CsMo3Se3 in P63/m, (11-20) surface by r2SCAN+rVV10 -> surface energy 0.37 J/m2
scheelite-type LuPO₄ by r²SCAN -> volume per atom 10.4 Å3/atom [experiment: LuPO4 (I41/amd): volume 11.44 Å³/atom (298 K, diffraction)]